MoCr4V2Ta (Pmmm, #47) by N12 => density of states within about 0.2 eV of the Fermi level 0.687 states/eV per atom
CoIr9Ru2 (P4/mmm, #123), -0.5% biaxial strain parallel to (100) by SevenNet-l3i5 (machine-learned potential) => volume 14.1 Å³ per atom
ZrPb2O2Se2 (I4/mmm, #139) by optB88-vdW => hole mass (harmonic mean over directions) 0.268 m_e
Y2Ni3AlGe4 (P-4m2) by PBEsol (remark: without LO-TO splitting) => highest zone-center phonon frequency 341 cm⁻¹
Ga3Pd2RhLa3 (P-62m, #189) by OFR2 => calculated band gap 0.00 eV
4H-ZnS, +1% biaxial strain parallel to (11-20) by HSE06 => lattice constant a 3.858 Å, lattice constant c 12.67 Å, density 3.997 g/cm³, mean distance to the nearest neighbour 2.356 Å, shortest distance from S to its first shell of neighbours 2.355 Å, longest distance from S to its first shell of neighbours 2.370 Å [expt.: unstrained ZnS (4H, P63mc): a = 3.82, c = 12.48 Å; unstrained ZnS (phase not stated): density = 4.05 g/cm³]
B6P2AsSb3 (P3m1) by SevenNet-l3i5 (machine-learned potential) => lowest optical phonon at the zone centre (negative if imaginary) 57.02 cm⁻¹
Cr3W3Ge2 (R32) by HSE06 => calculated band gap 0.00 eV
OF2 (Pnma, #62), 6 GPa by r2SCAN+D3(BJ) (remark: doubtful) => mean electron effective mass 1.54 electron masses
ordered MoReS2.5Te0.5Se (Pm, #6) by r2SCAN+D3(BJ) => lattice constant a 5.587 Å, lattice constant b 3.218 Å, lattice constant c 12.87 Å, density 7.250 g/cm³, mean distance to the nearest neighbour 2.423 Å, β of the conventional cell 90.87 °
Ag2Mg3P2Se (P4/mmm, #123) by SCAN (remark: doubtful: it includes the strain energy of another functional's geometry) => formation energy -0.51 eV per atom
AgTi (P4/mmm, #123) by AM05 => density of states within about 0.4 eV of the Fermi level 1.237 states/eV per atom
21H-SiC, -1% biaxial strain parallel to (0001) by HSE06 => mean electron effective mass 0.48 electron masses [expt.: unstrained SiC (phase not stated): electron mass = 0.6 m_e]
ReRa2NaO6 (Fm-3m, #225) by r2SCAN => formation energy -2.48 eV per atom
C2H4N2O2 (P21/c, #14), 6 GPa by HSE06+D3 => longest distance from H to its first shell of neighbours 1.088 Å, change in volume -16.93 %
AuPd3Ta4 (Pm, #6) by LDA => density of states within about 0.2 eV of the Fermi level 0.710 states/eV per atom
CaPb4Te5 (R-3m, #166) by B1WC => calculated band gap 1.55 eV
Ga3Ru7 (C2/m, #12) by PBEsol => formation energy 0.00 eV per atom
GaYCl6 (R-3, #148) by optB88-vdW (remark: doubtful) => hole mass (harmonic mean over directions) 1.090 m_e
Ga3Al3AgSr (P4mm, #99), -0.5% biaxial strain parallel to (100) by HSE06 => energy relative to the unstrained cell 0.360 meV/atom, mean in-plane stress, positive in tension -0.570 GPa
Co7Nb2 (C2/m, #12), -0.8% biaxial strain parallel to (100) by PBEsol => net magnetic moment 0.58 μB per atom
C8H18N4O6 (P21/c, #14), 2 GPa by r2SCAN+D3(BJ) (remark: doubtful) => hole mass (harmonic mean over directions) 5.494 m_e
Fe5BSi2 (I4/mcm) by PBEsol => volume 10.0 Å³ per atom
SnTiBa2S6 (P4mm, #99) by PBEsol => formation energy -1.33 eV per atom
InSeO3H (P-1, #2), constrained to the InSeO3F lattice by PBEsol => mean electron effective mass 0.59 electron masses
Lu3O4Br (P4/mmm, #123) by mTASK => mean electron effective mass 0.45 electron masses
C9H10As2 (P21, #4) by HSE06+D3 => mean distance from the As site to its first shell of neighbours 1.519 Å
Xe (Fm-3m, #225) by r2SCAN+rVV10 => volume 57.3 Å³ per atom
moganite (SiO2) (C2/c), +1.5% uniaxial strain along [100] by SevenNet-0 (machine-learned potential) => volume 14.0 Å³ per atom [expt.: unstrained SiO2 (C2/c): volume = 12.67 Å³/atom (298 K, diffraction)]
ordered Pb2Bi2Se2.5Te2.5 (Pm, #6) by GFN1-xTB (tight binding) => bulk modulus 56 GPa
TiSc2SrO6 (P4/mmm, #123) by HSEsol => calculated band gap 0.89 eV
Hg2Sn5Se3Te4 (Imm2, #44) by PBEsol => density of states within about 0.4 eV of the Fermi level 0.370 states/eV per atom